[r2SCAN] Pd8Sn2Bi (#12), -0.8% uniaxial deformation along [100]: lattice constant a = 14.68 Å, lattice constant b = 4.105 Å, lattice constant c = 6.496 Å, density = 11.56 g/cm³, mean distance to the nearest neighbour = 2.684 Å, shortest distance from Sn to its first shell of neighbours = 2.666 Å
[HSE06] Sr2CaBi2 (#36), (001) plane strained biaxially by +2%: calculated smallest direct gap = 0.432 eV
[PBEsol] La2Cd2Ge (#63), -0.75% uniaxial deformation along [100]: density of states within about 0.2 eV of the Fermi level = 0.934 states/eV per atom, energy relative to the unstrained cell = 0.391 meV/atom, uniaxial stress, positive in tension = -0.467 GPa
[r2SCAN] InAl4P4N (#44) (remark: doubtful): hole mass (harmonic mean over directions) = 0.424 m_e
[HSE06] Sr2Zr3O8 (#12), external pressure of 4 GPa: calculated smallest direct gap = 5.790 eV, hole mass (harmonic mean over directions) = 2.032 m_e
[MACE-MPA-0 (machine-learned potential)] TiAlV2Pd12 (#139): volume = 15 Å³/atom
[TM] Cs4SnPb3Br12 (I4/m) (remark: doubtful: it includes the strain energy of another functional's geometry): formation energy = -1.5 eV/atom
[PBEsol] Ru5NiAl6 (#65): formation energy = -0.7 eV/atom
[r2SCAN] Hg3Be2S5 (#160), -3% uniaxial deformation along [0001]: mean transverse strain = 1.290 %
[HSE06] MoOs3 (Pmmn), +0.75% biaxial strain in the (100) plane: calculated band gap = 0.0 eV
[PBEsol] VMnFeGa (#216): elastic constant C12 = 176.2 GPa, elastic constant C44 = 142.4 GPa, largest spin moment on one atom = 0.813 μB, magnetocrystalline anisotropy (positive for an easy axis) = 0.000 meV/atom, magnetocrystalline anisotropy per volume (positive for an easy axis) = 0.000 MJ/m³, orbital moment of the most magnetic element = 0.025 μB
[SevenNet-0 (machine-learned potential)] FeAl (#62): volume = 12 Å³/atom [measured: FeAl (Pm-3m): volume 12.32 Å³/atom (diffraction)]
[rev-vdW-DF2] SnWSe4 (#10): formation energy = -0.3 eV/atom
[MS0] ZnV2O4 (#141): density of states within about 0.4 eV of the Fermi level = 0.405 states/eV per atom, largest spin moment on one atom = 1.751 μB [measured: ordered moment 0.65 μB (for V, 1.8 K, neutron powder diffraction)]
[PBEsol] BaVO3 (P-3m1): density of states within about 0.4 eV of the Fermi level = 0.362 states/eV per atom
[r2SCAN+rVV10] Cs4MgCdGe2 (#12) (remark: doubtful: it includes the strain energy of another functional's geometry): formation energy = -0.2 eV/atom
[r2SCAN] Zr6RuS (#2): volume = 21 Å³/atom
[LDA] Fe5Co2Ni (#35), +2% uniaxial deformation along [100]: density of states within about 0.2 eV of the Fermi level = 1.242 states/eV per atom, spin polarisation near the Fermi level = -30.23 %, largest spin moment on one atom = 2.362 μB
[HSE06+D3(BJ)] HfZrSeS5 (#6) (remark: doubtful: it includes the strain energy of another functional's geometry): formation energy = -1.5 eV/atom
[PET-OMat-S (machine-learned potential)] Ba4Pt2AuZn (#187), (11-20) plane strained biaxially by +1.6%: volume = 41 Å³/atom
[PBEsol] VCrMoMn (#131): density of states within about 0.2 eV of the Fermi level = 0.689 states/eV per atom, spin polarisation near the Fermi level = -9.76 %, largest spin moment on one atom = 0.456 μB
[HSE06+BSE] In2GaAlN4 (#38): median energy of the optical transitions = 6.171 eV
[PBEsol] Sr2BO3Br (P321): volume = 22 Å³/atom
[PBEsol] Ba4Bi2S (#139), external pressure of 1.5 GPa: hole mass (harmonic mean over directions) = 0.421 m_e
[PBEsol] ZnZrO3 (#140): calculated smallest direct gap = 0.656 eV
[r2SCAN] CoNiGeSi (#6), under biaxial strain of +1% in the (001) plane, other dimensions fixed: mean distance to the nearest neighbour = 2.294 Å, shortest distance from Si to its first shell of neighbours = 2.252 Å, longest distance from Si to its first shell of neighbours = 2.391 Å
[r2SCAN] NbTa3C2 (#12), (001) plane strained biaxially by -1.5%: density of states within about 0.4 eV of the Fermi level = 0.275 states/eV per atom, energy relative to the unstrained cell = 10.25 meV/atom, mean in-plane stress, positive in tension = -8.004 GPa
[HSE06+D3(BJ)] NbWSe4 (#6): calculated band gap = 0.0 eV
[LDA] CF4 phase II, external pressure of 0.5 GPa: volume = 10 Å³/atom [measured: CF4 (C2/c) at ambient pressure: volume 13.32 Å³/atom (diffraction)]
[PBEsol+U] CuMnO2 (#2): magnetic moment = 0.0 μB/atom
[PBEsol] BaCu4P2 (R-3m): volume = 16 Å³/atom
[PET-OMat-S (machine-learned potential)] Pt5CuZn4 (#123): formation energy = -0.5 eV/atom